With vdW-DF3-opt2, we obtain for a freestanding sheet of HfSSe (Cm, monoclinic) (N = 2 layers) a computed Eg (direct) of 0.759 eV.
Calculations on the (100) facet of RbNbAsO5Cl (P4/nmm, tetragonal) (t_film = 13.4 Å) with DFT-HSE06 yield a computed Eg (direct) of 4.844 eV.
Calculations on BeZnTe2 (P3m1, trigonal) with HLE17 yield a computed Eg (direct) of 2.513 eV.
Calculations on a freestanding sheet of In2ZrSe3 (P2_1/m, monoclinic) (1L nanosheet) with DFT-HSE06 yield a computed Eg (direct) of 0.797 eV.
With DFT-HSE06, we obtain for the (100) facet of ordered GaAs0.4Sb0.6 (I-4m2, tetragonal) (t_film = 8.4 Å) a computed Eg (direct) of 1.082 eV.
With TASK, we obtain for InGa3Se3S (Pm, monoclinic) a computed Eg (direct) of 2.058 eV.
With DFT-HSE06, we obtain for the (110) facet of B2CS (I-42d, tetragonal) (t_film = 7.3 Å) a computed Eg (direct) of 1.705 eV.
With HISS, we obtain for the (110) facet of AuO (P2_1/c, monoclinic) (t_film = 10.9 Å) a computed Eg (direct) of 1.124 eV.
Calculations on the (100) facet of MgGa2SiN4 (I-42m, tetragonal) (t_film = 11.4 Å) with N12 yield a computed Eg (direct) of 0.221 eV.
With TASK, we obtain for disodium hexachloropalladate (R-3, rhombohedral) a computed Eg (direct) of 2.100 eV.
With DFT-PBEsol, we obtain for the (001) facet of AlSiP3 (Pnma, orthorhombic) (t_film = 6.1 Å) a computed Eg (direct) of 1.361 eV.
Calculations on the (11-20) facet of Cd2Zn3S2Se3 (R3m, rhombohedral) (t_film = 6.0 Å) with DFT-HSE06 yield a computed Eg (direct) of 2.768 eV.
With r²SCAN+rVV10, we obtain for the (010) facet of monoclinic Sr2ScSbO6 (t_film = 11.4 Å) a computed Eg (direct) of 2.779 eV.
With DFT (LDA), we obtain for the (11-20) facet of ordered Cd0.5Hg0.5S (R3m, rhombohedral) (t_film = 8.3 Å) a computed Eg (direct) of 1.012 eV.
With MS-B86bl, we obtain for the (110) facet of ordered InAs0.5Sb0.5 (I-42d, tetragonal) (t_film = 6.7 Å) a computed Eg (direct) of 0.641 eV. In experiments on InAs0.5Sb0.5 (alloy, zinc blende, F-43m), the band gap is 0.11 eV (film, 5 K, magneto-infrared transmission).
Calculations on the (11-20) facet of ordered Mg0.5Hg0.5I (R-3m, rhombohedral) (t_film = 8.2 Å) with DFT-PBEsol (remark: doubtful: the cells may differ in a second way, such as a distortion that only some of them made, so their differences needn't come from the stated change) yield a computed Eg (direct) of 1.880 eV.